First-principles data

Compound; Symmetry; Case; Functional; Remark; Result; measured
SnSiGe2; P3m1; +1% (0001) biaxial strain; HLE17; doubtful: the k-mesh, or the interpolation on it, may be too coarse; near-Fermi-level density of states (DOS, window half-width ≈ 0.2 eV) 0.036 states/eV per atom; -
MgPd5; Cmmm; at 4.5 GPa; PET-OMat-S (machine-learned potential); -; lowest q = 0 optical phonon frequency ν_opt (minus sign if imaginary) 120.1 cm^-1; -
Ga2TeSe; R3m; -; rev-vdW-DF2; -; formation energy from the elements -0.42 eV per atom; -
HfIrCu; Cmcm; +0.8% (010) biaxial strain; HSE06 hybrid DFT; without LO-TO splitting; highest-frequency Γ mode without LO–TO splitting 224 cm^-1; -
AlCo2Ni; P4/mmm; -; r2SCAN+rVV10; -; net spin moment 0.78 μ_B/atom; -
Ga2Al2PSb2As; C2; -; HSE06 hybrid DFT; -; theoretical smallest direct gap 1.648 eV; -
Ba4SiGeO8; Pmn21; P = 4 GPa; r2SCAN meta-GGA; -; theoretical smallest direct gap 5.464 eV; -
potassium metagallate (KGaO2); P63/mmc; -; r2SCAN+D3(BJ)-ATM; -; volume 11.9 Å^3/atom; KGaO2 (Pbca): volume 15.07 Å³/atom (diffraction)